Calculations on 3R-tantalum(IV) sulfide with DFT (LDA) yield a formation energy of -1.30 eV per atom. Measurements on TaS2 (phase not stated) find a formation enthalpy of -84.6 kcal/mol, or -1.22 eV/atom (298 K).
With DFT (r2SCAN), we obtain for InSc2N3 [P-3m1] a computed smallest direct gap of 2.493 eV.
Calculations on BiMnO3 [R3m] (-2% biaxial strain in the (11-20) plane) with DFT (PBE) yield a net magnetic moment of 0.80 μB per atom. In experiments on unstrained BiMnO3 (monoclinic distorted perovskite, C2/c), the saturation moment per atom is 0.72 μB (ceramic, 5 K, magnetometry).
With SevenNet-0 (machine-learned potential), we obtain for SnGe2S3 [P4/mmm] a formation energy of -0.22 eV per atom.
Calculations on PbCsCl2Br [P4/mmm] (-3% [100] uniaxial strain) with DFT (PBE) yield a lowest optical phonon at the zone centre (negative if imaginary) of -40.83 cm⁻¹.
Calculations on VAlY2O7 [Cm] with PET-OMat-S+D3(BJ) (machine-learned potential) yield a bulk modulus of 117 GPa.
Calculations on NiAs-type nickel monosulfide (-0.75% [1-100] uniaxial strain) with DFT (PBE) yield a mean transverse strain of 0.313 %.
With WC, we obtain for Al2Sc [Fd-3m] (using the ScCo2 cell parameters) a density of states within about 0.2 eV of the Fermi level of 0.584 states/eV per atom.